When Sc2ZnGeO6 (space group R3) (strained +1.8% in shear between [11-20] and [1-100]) is calculated with SevenNet-l3i5 (machine-learned potential), the strain energy is 0.935 meV atom⁻¹ and the τ is 1.433 GPa.
We ran HSE06+D3(BJ) on ordered Ga0.875Al0.125S (space group P3m1) (+0.5% axial strain in the [11-20] direction) and found that its computed minimum vertical band gap is 2.736 eV, its strain energy is 0.187 meV atom⁻¹ and its uniaxial stress σ (positive in tension) is 0.573 GPa.
We ran PET-OMat-S (machine-learned potential) on Ta2NbMo3 (space group P4/mmm) and found that its elastic tensor component C44 is 41.39 GPa, its VRH Poisson's ratio is 0.378, its vL (polycrystal) is 4.929 km s⁻¹, its aggregate shear-wave velocity VS is 2.185 km s⁻¹ and its Debye temperature ΘD from the average sound velocity is 286.3 K.
We ran DFT (PBEsol) on TiZr2N3 (space group P63/mmc) and found that its N(E) within ~0.4 eV of EF is 0.478 states/eV per atom.
We ran HSE03+SOC on ScV5 (space group Cmmm) (cell parameters taken from ScMo5) and found that its computed energy gap is 0.00 eV.
We ran DFT (r2SCAN) on indium niobate (space group Pnc2) (-2.4% equibiaxial strain in (001)) and found that its length of lattice vector a is 5.075 Å, its b-axis length is 4.715 Å, its c lattice constant is 5.971 Å, its ρ is 6.316 g/cm³, its average nearest-neighbor distance is 1.929 Å and its minimum distance from O to its nearest neighbors is 1.867 Å.
We ran SevenNet-0 (machine-learned potential) on TiTaSb (space group I4/mmm) (strained +1.8% in shear between [001] and [110]) and found that its lowest zone-center optical phonon frequency (negative if imaginary) is 59.43 cm^-1.
When Sc2Al3AgSe8 (space group Imm2) is calculated with DFT (LDA) (remark: doubtful: the gap is so narrow that the bands may be inverted), the effective mass of electrons is 0.17 m_e.
We ran DFT (r2SCAN) on YNb2Al4 (space group I4/mmm) and found that its ΔEf is -0.49 eV atom⁻¹.
When CrRh3 (space group Pm-3m) is calculated with rSCAN, the net spin moment is 0.45 μB/atom.
When Cu3AsSe2S2 (space group Cmm2) is calculated with HSE12, the N(E) within ~0.4 eV of EF is 0.137 states/eV per atom and the energy relative to the composition-weighted average of Cu3AsS4 and Cu3AsSe4 in their P-43m forms is 7.039 meV atom⁻¹.
When YSeH (space group P63/mmc) is calculated with PET-OMat-S (machine-learned potential), the ΔEf is -1.44 eV atom⁻¹.
We ran DFT (PBEsol) on ordered Cd0.75Hg0.25Se (space group R3m) and found that its lowest zone-center optical phonon frequency (negative if imaginary) is 21.78 cm^-1.
We ran HISS on Li3Tl (space group Fm-3m) (+0.5% equibiaxial strain in (111)) (remark: without LO-TO splitting) and found that its highest-frequency Γ mode without LO–TO splitting is 346 cm^-1.
We ran DFT (PBEsol) on Zr4RhCu (space group Cmmm) (remark: without LO-TO splitting) and found that its highest-frequency Γ mode without LO–TO splitting is 230 cm^-1.
When ScZnRhO4 (space group Imma) (-0.75% equibiaxial strain in (100)) is calculated with DFT (r2SCAN), the computed minimum vertical band gap is 1.199 eV.
We ran DFT (PBEsol) on wurtzite zinc sulfide (uniaxial [11-20] strain of +2.4%, laterally clamped) and found that its computed energy gap is 2.04 eV. When unstrained ZnS (2H, P63mc) is measured, the band gap is 3.91 eV (2 K, gap at Gamma).
When Rb2LiGaF6 (space group Fm-3m) is calculated with DFT (r2SCAN), the lowest zone-center optical phonon frequency (negative if imaginary) is 111.2 cm^-1, the mean high-frequency relative permittivity is 2.186, the directionally averaged long-wavelength refractive index is 1.478 and the Δn (ne − no) is 0.000.
We ran DFT (PBEsol) on SrPdH2 (space group R-3m) and found that its cell volume per atom is 16.6 Å³/atom.
When ZrTiSnS6 (space group Cm) is calculated with rVV10, the effective mass of electrons is 0.72 m_e.
We ran PET-MAD-S 1.6 (machine-learned potential) on CaInF6 (space group Fm-3m) (remark: without LO-TO splitting) and found that its highest-frequency Γ mode without LO–TO splitting is 540 cm^-1.
We ran rVV10 on SnSe (space group R-3m) and found that its cell volume per atom is 30.0 Å³/atom. As measured, SnSe (Fm-3m) has a volume of 27.27 Å³/atom (diffraction).
We ran DFT (PBEsol) on Ca3HfZr2N6 (space group C2/m) and found that its ΔEf is -1.68 eV atom⁻¹.
When YNiRh (space group P-6m2) is calculated with DFT (PBEsol), the incompressibility is 125 GPa.
We ran PET-OMAD-S (machine-learned potential) on GaAl2P3 (space group Imm2) and found that its cell volume per atom is 20.4 Å³/atom.
When Ta4Nb4MnFe (space group Cmmm) is calculated with MACE-MPA-0 (machine-learned potential) (remark: without LO-TO splitting), the highest-frequency Γ mode without LO–TO splitting is 246 cm^-1.
When K2ThCl4IBr (space group Cm) is calculated with hybrid DFT (HSE06) (remark: doubtful: two programs disagree under PBEsol), the length of lattice vector a is 14.63 Å.
We ran DFT (PBEsol) on IrRhHgGa (space group F-43m) and found that its N(E) within ~0.2 eV of EF is 0.357 states/eV per atom, its average electron speed at the Fermi level is 6.157 10⁵ m/s, its Hill shear modulus is 30.97 GPa, its Hill Young's modulus EH is 88.54 GPa, its elastic tensor component C11 is 257.1 GPa and its elastic tensor component C12 is 185.1 GPa.
When La3ScO6 (space group R-3) is calculated with DD-RSH-CAM, the computed energy gap is 6.94 eV.
When zircon-type lutetium orthovanadate (space group I41/amd) (+2.4% axial strain in the [001] direction) is calculated with DFT (r2SCAN), the cell volume per atom is 12.9 Å³/atom. As measured, unstrained LuVO4 (I41/amd) has a volume of 12.80 Å³/atom (298 K, diffraction).
We ran MACE-MPA-0 (machine-learned potential) on VRuAuZn (space group F-43m) and found that its lowest zone-center optical phonon frequency (negative if imaginary) is 134.2 cm^-1.
We ran DFT (PBEsol) on ordered ZnS0.5Se0.5 (space group P3m1) and found that its computed minimum vertical band gap is 1.472 eV.